Sm (P63/mmc): theory against experiment

Lattice constant c. Calculations give 6.124 Å with PBE. Experiment gives 5.845 Å (β (hcp), high-temperature phase, above 734 C) and 5.876 Å (diffraction).